Computed values

DFT-PBEsol predicts that In substituting for Mn in MnFe2Si [Fm-3m] (1 in 8) has a lattice constant a of 5.560 Å, a mean distance from the doped site to its 8 nearest neighbours of 2.496 Å and a change in volume per atom of 2.181 %.
DFT-r2SCAN gives Mo_Pd (9-fold site) in pašavaite (Pd3Pb2Te2) (1 in 12) a lattice constant a of 5.873 Å, a lattice constant b of 8.755 Å, a lattice constant c of 6.691 Å, a mean distance from the doped site to its 9 nearest neighbours of 2.882 Å and a change in volume per atom of 0.394 %.
When LiTaO3 (R3c) is measured, a = 5.154, c = 13.783 Å (single crystal). DFT-r2SCAN predicts that ferroelectric LiTaO3 [R3c] has a lattice constant a of 5.141 Å and a lattice constant c of 13.80 Å.
DFT-r2SCAN predicts that LaCu2O4 [I41/a] has a lattice constant a of 5.877 Å and a lattice constant c of 9.737 Å.
DFT-r2SCAN predicts that Pb_Ti in Ti2ZnN MAX phase (1 in 16) has a lattice constant a of 3.020 Å, a lattice constant c of 13.56 Å, a mean distance from the doped site to its 3 nearest neighbours of 2.608 Å and a change in volume per atom of 2.969 %.
DFT-r2SCAN predicts that Cd substituting for Al in Sc3RhAl3Si2 [P-62m] (1 in 9) has a lattice constant a of 6.625 Å, a lattice constant c of 4.073 Å, a mean distance from the doped site to its 12 nearest neighbours of 2.915 Å and a change in volume per atom of 1.224 %.
DFT-r2SCAN predicts that Ni3 Si2 Zr1 [P6/mmm] has a lattice constant a of 4.969 Å and a lattice constant c of 3.618 Å.
DFT-HSE06 gives Au1 Cu1 Rb2 Te2 [C2/m] a lattice constant a of 16.37 Å, a lattice constant b of 5.459 Å, a lattice constant c of 5.459 Å, a density of 4.673 g/cm³, a mean distance to the nearest neighbour of 2.923 Å and a β of the conventional cell of 90.19 °.
DFT-r2SCAN predicts that Pd substituting for Mg in MgO2 [Pa-3] (1 in 16) has a lattice constant a of 4.856 Å, a mean distance from the doped site to its 6 nearest neighbours of 2.194 Å and a change in volume per atom of 1.345 %.
As measured, La2MnNiO6 (P21/c) has a = 5.464, b = 5.512 Å (powder X-ray diffraction, on the paper's own axes). DFT-HSE06 gives double perovskite La2MnNiO6 [P2_1/c] a lattice constant a of 5.483 Å, a lattice constant b of 5.468 Å and a lattice constant c of 9.460 Å.
DFT-r2SCAN gives Bi_Po in La2 Po1 S2 [P-3m1] (16.7% Bi) a lattice constant a of 4.753 Å, a lattice constant c of 8.018 Å, a mean distance from the doped site to its 6 nearest neighbours of 3.512 Å and a change in volume per atom of 0.207 %.
DFT-r2SCAN gives Ir1 Ru3 [P6_3/mmc] a lattice constant a of 5.425 Å, a lattice constant c of 4.287 Å, a density of 15.06 g/cm³, a mean distance to the nearest neighbour of 2.652 Å and a shortest distance between two atoms of 2.649 Å.